Computed values

Compound; Symmetry; Case; Method; Remark; Maximum zone-center phonon frequency (no LO-TO splitting) [cm-1]; measured
I₂ORu; #71; -; r2SCAN+D3(BJ); without LO-TO splitting; 718; -
wurtzite boron phosphide; #186; -1.6% uniaxial strain parallel to [0001]; r2SCAN meta-GGA; without LO-TO splitting; 833; unstrained BP (zinc blende, F-43m): highest zone-centre phonon = 794 cm⁻¹ (300 K, Raman scattering)
gallium antimonide (GaSb); -; -3% (110) biaxial strain; r2SCAN meta-GGA; without LO-TO splitting; 240; GaSb (F-43m): highest zone-centre phonon = 226 cm⁻¹ (by Raman scattering, on a bulk sample)
CaF₆Ge; #148; -; r2SCAN meta-GGA; without LO-TO splitting; 649; -